In4S3SeTe2 [R3m], on the lattice of Sb4S3SeTe2 / HISS / calculated band gap Eg: 0.00 eV
SiO2 [P21/c], +1.5% biaxial strain in the (100) plane / MACE-MPA-0 (machine-learned potential) / total energy per atom referenced to zero strain: 1.412 meV per atom / average of the two in-plane principal stresses (tension taken as positive): 0.953 GPa
KRhF₆ [R3̄], P = 15 GPa / PBEsol / magnetic moment per atom: 0.25 μ_B/atom
Hg3S2Se [Pmn21] / PBEsol / E_f: -0.20 eV/atom
L12 HfIr₃ / r2SCAN / volume: 15.3 Å³/atom; vs observed: volume = 15.23 Å³/atom (diffraction)
In2Ga2STe3 [P3m1] / PET-OMAD-S+D3(BJ) (machine-learned potential) / volume: 28.3 Å³/atom
ordered Ge₀.₇₅Sn₀.₂₅Te [R3̄m] / MACE-MPA-0 (machine-learned potential) / shear modulus (VRH average): 27.96 GPa / polycrystalline Young's modulus (Hill): 69.55 GPa / second-order elastic constant C11: 80.75 GPa / second-order elastic constant C12: 18.58 GPa / second-order elastic constant C13: 35.26 GPa / second-order elastic constant C33: 67.56 GPa; vs observed: Ge0.75Sn0.25Te (alloy, R3m): shear modulus = 16.5 GPa (resonant ultrasound spectroscopy at room temperature), Young's modulus = 42.9 GPa (resonant ultrasound spectroscopy at room temperature)
CsRbPb₂STe₂ [Cm], +3.6% shear, axes [001] and [010] / HSE06 / calculated band gap Eg: 1.35 eV
YScIn₂N₄ [P4mm], biaxial ε∥ = +2%, (001) plane / HSE06 / a-axis lattice constant: 3.392 Å / c lattice constant: 9.084 Å / D_calc: 6.664 g/cm3 / average nearest-neighbor distance ⟨dNN⟩: 2.224 Å / shortest Y–neighbor distance in the first coordination shell: 2.309 Å / maximum distance from Y to its first-shell neighbors: 2.400 Å
C₄BiSbO₆ [Cm] / LDA (remark: doubtful: it includes the strain energy of another functional's geometry) / alloy formation enthalpy from the C2/m parent compounds C₂BiO₃ and C₂SbO₃: 1.949 meV per atom
Pd₂Ni [I4/mmm], +2% axial strain in the [001] direction / r2SCAN / average lateral strain: -0.793 %
MoSiSb [I4mm] / PET-OMAD-S (machine-learned potential) / shear modulus (VRH average): 82.65 GPa / polycrystalline Young's modulus (Hill): 209.0 GPa / second-order elastic constant C11: 254.0 GPa / second-order elastic constant C12: 106.8 GPa / second-order elastic constant C13: 95.94 GPa / second-order elastic constant C33: 226.7 GPa